Cd4SeTe3 (P4/mmm); LDA; density of states within about 0.2 eV of the Fermi level: 0.422 states/eV per atom
β-AgAlO2, (001) biaxial strain, ε_∥ = -3.6%, ε_⊥ = 0; GGA-PBEsol; computed band gap: 0.89 eV [expt.: AgAlO2 (Pna21): optical gap = 2.95 eV (at an unstated temperature, on a powder)]